formula & symmetry & system & experimental value & theory & remark & result \\
\hline
K$_9$Ga$_{25}$As$_{20}$ & P$\bar{4}$3m, no. 215 & - & - & r2SCAN+rVV10 & - & magnetic moment per atom 0.00 Bohr magnetons per atom \\
Pd$_4$Pb & I4/m, no. 87 & (121) slab & - & DFT-r2SCAN & - & work function φ 4.74 eV \\
Ti$_2$MoFe & Fm$\bar{3}$m, no. 225 & (111) slab & - & DFT-r2SCAN & - & work function φ 3.89 eV \\
post-titanite CaGe$_2$O$_5$ & - & - & - & DFT-HSE06 & - & theoretical bandgap energy 4.88 eV \\
SrAl$_3$Si & P4/nmm, no. 129 & - & - & DFT-PBEsol & - & enthalpy of formation -0.25 eV per atom \\
Cu$_3$AsS$_4$ & P$\bar{4}$3m, no. 215 & - & Cu3AsS4 (Pmn21): band gap 1.24 eV & HSE06+D3 & - & theoretical bandgap energy 0.15 eV \\
MgAl2SnN4 & I-4 & (123) surface & - & DFT-r2SCAN & may be polar & surface energy 2.54 J/m^2 \\
Th$_2$O$_2$Se & P$\bar{3}$m1, no. 164 & (10$\bar{1}$4) slab & - & DFT-r2SCAN & - & surface energy 0.80 J/m^2 \\
Ag$_3$InSb$_2$S$_6$ & R3, no. 146 & - & - & DFT-HSE06 & - & theoretical bandgap energy 2.05 eV \\
Nb3WIr2Pt6 & Amm2 & - & - & DFT-r2SCAN & - & enthalpy of formation -0.62 eV per atom \\
monoclinic La$_2$SiO$_5$ & - & - & - & PBEsol ΔSCF, scaled to measurement & - & estimated lowest 4f→5d absorption energy of Ce³⁺ 3.54 eV \\
SrV$_2$O$_5$ & Pmmn, no. 59 & (011) slab & - & DFT-r2SCAN & - & surface energy 0.83 J/m^2 \\
CaHg$_3$Cd$_3$O$_6$(OH)Cl & C2/m, no. 12 & - & - & r2SCAN+rVV10 & - & crystal density 7.54 g/cm^3; decomposition energy ΔE$_d$ (compound minus competing phases) 49 meV atom⁻¹; cohesive energy (E$_{coh}$) 3.22 eV per atom \\
TaWC$_2$ & P6$_3$/mmc, no. 194 & - & - & DFT-r2SCAN & - & enthalpy of formation -0.20 eV per atom \\
SrMnGe & P4/nmm, no. 129 & - & - & DFT-HSE06 & - & theoretical direct gap E$_g$^dir 0.27 eV; theoretical electronic band gap E$_g$ with SOC included 0.26 eV \\
ordered Sr$_{0.5}$Ca$_{0.5}$HfO$_3$ & R3, no. 146 & (01$\bar{1}$2) slab & - & r2SCAN+rVV10 & - & surface energy 1.52 J/m^2 \\